Task: estimate the WC result for Bi2 Mg1 (Cmcm).
Answer: DOS near EF (about ±0.2 eV) 0.527 states/eV per atom

Q: What does LDA give for Ge1 S3 Se1 Ti1 (P3m1) (constrained to the SnGeS3Se lattice)?
A: The DOS near EF (about ±0.2 eV) is 0.148 states/eV per atom.

Q: What does optB88-vdW give for Ni3 Pt2 Ru1 Si6 (P4mm)?
A: The theoretical band gap Eg is 0.00 eV.

Task: estimate the PBEsol result for a 2D sheet of Br2 Ge1 La2 (+0.8% in-plane biaxial strain).
Answer: IP 4.68 eV

Q: What does MACE-MPA-0+D3(BJ) (machine-learned potential) give for Sn2GeSiO8 (R3m)?
A: The lowest zone-centre optic mode frequency (negative when imaginary) is -173.1 cm⁻¹.

Task: estimate the HSE06 result for Mg2 Pb1 S1 Se2 (P-3m1).
Answer: theoretical band gap Eg 1.62 eV

Task: estimate the HSE06 result for LaAs2FeO6 (R3m).
Answer: magnetization M 0.50 μB/atom

Task: estimate the PBEsol result for NbN (niobium(III) nitride) (Fm-3m) (constrained to the ZrN lattice).
Answer: single-crystal elastic constant C44 73.77 GPa, ν (Hill average) 0.279, longitudinal wave velocity of the polycrystalline aggregate 6.592 km s⁻¹, transverse acoustic velocity vT in polycrystalline form 3.651 km s⁻¹ and Debye temperature from elastic wave velocities 532.9 K
Measurements on unstrained NbN (Fm-3m) find a C44 of 117 GPa (295 K, neutron scattering), a Poisson's ratio of 0.26 (sound velocity) and a Debye temperature of 363 K (calorimetric, heat capacity). Measurements on unstrained NbN (hexagonal epsilon-NbN, P63/mmc) find a longitudinal speed of sound of 8.77 km/s (ceramic, 300 K, ultrasonic interferometry) and a transverse speed of sound of 4.91 km/s (ceramic, 300 K, ultrasonic interferometry).

Task: estimate the PBE result for a 2D sheet of Br6 Ga1 Sb1 (+3% in-plane biaxial strain).
Answer: E_strained − E_unstrained 6.513 meV atom⁻¹ and mean normal membrane stress (tension positive) 0.686 N/m

Task: estimate the PBE result for NiSi2 (Fm-3m) (at 4 GPa).
Answer: lowest zone-centre optic mode frequency (negative when imaginary) 313.3 cm⁻¹

Task: estimate the PBE result for MgZnSi2N4 (Pc).
Answer: shortest Mg–X distance (X in the first shell) 2.074 Å and distance from Mg to its farthest first-shell neighbor 2.124 Å

Q: What does PET-OMat-S (machine-learned potential) give for defect chalcopyrite CdAl2Te4 (I-4) (+3% biaxial strain in the (001) plane, other dimensions held)?
A: The E_strained − E_unstrained is 9.732 meV atom⁻¹ and the mean biaxial stress (tension positive) is 1.424 GPa.